Crystal & Symmetry & Method & V/N [Å³/atom] & experimental value \\
\hline
Li2ScInBr6 & P21 & r2SCAN+rVV10 & 27.5 & - \\
M'-type GdTaO$_4$ & - & r2SCAN+rVV10 & 12.5 & volume 12.61 Å³/atom (diffraction) \\